Compound; Space group; Functional; Volume [Å³ per atom]; measured
KV2Mo2O8(AsO4); P212121; r2SCAN+rVV10; 14.9; -
FeGe; Immm; r2SCAN; 14.5; FeGe (P213): volume 12.89 Å³/atom (diffraction)